DFT results

crystal & symmetry & case & theory & remark & result & lab value \\
\hline
CrSeI & Pmmn & nanosheet, 2 layers & r2SCAN & - & ionization potential 5.7 eV & - \\
NbW2Si6 & I4/mmm & (110) surface, 9.1 Å film & PBEsol & - & N(E) within ~0.2 eV of E$_{F}$ 0.565 states/eV per atom & - \\
413 MAX phase Ti$_{4}$AlN$_{3}$ & - & Ta substitutional on Al, 12.5% Ta & r2SCAN & - & computed energy of the lowest unoccupied state relative to the highest occupied state 0.000 eV & - \\
ScPt$_{5}$Zn$_{4}$ & P4/mmm & (1 0 1) slab, 11.4 Å film & PBEsol & - & E$_{vac}$ − E$_{F}$ 4.6 eV & - \\
CdZrF$_{6}$ & Fm-3m & (0 0 1) slab, 12.7 Å film & HSE06 & - & E$_{vac}$ − E$_{CBM}$ 3.6 eV & - \\
Hf$_{2}$ZrIrN & Cmcm & (1 1 0) slab, 6.2 Å film & r2SCAN & - & E$_{vac}$ − E$_{F}$ 3.0 eV & - \\
LaPdIn2 & Cmcm & (001) surface, 7.5 Å film & HSE06 & - & E$_{vac}$ − E$_{F}$ 3.8 eV & - \\
WPd2 & Immm & neutral W vacancy, 27-atom cell & r2SCAN & - & mean radial shift ⟨Δr⟩ of the defect's first neighbours (negative if inward) 0.004 Å; maximum displacement of a host atom from its unrelaxed position 0.068 Å & - \\
Cu$_{2}$GeS$_{3}$ & Cmc2$_{1}$ & (0 1 0) slab, 9.6 Å film & r2SCAN & - & computed smallest direct gap 0.868 eV & bulk Cu2GeS3 (Cc): band gap = 1.59 eV (exciton photoluminescence) \\
Ca$_{3}$GaO & Pm-3m & Cd substitutional on Ga, 1 in 8 & r2SCAN+SOC & doubtful & ΔE$_{sub}$ 0.6 eV & - \\
Bi2Te3SeCl8 & P1 & - & evGW0@PBEsol & - & computed bandgap 2.5 eV & - \\
CaYO$_{2}$Cl & C2/m & - & PBEsol & - & frequency of the lowest Γ-point optical mode (negative values denote imaginary frequencies) 74.05 cm⁻¹ & - \\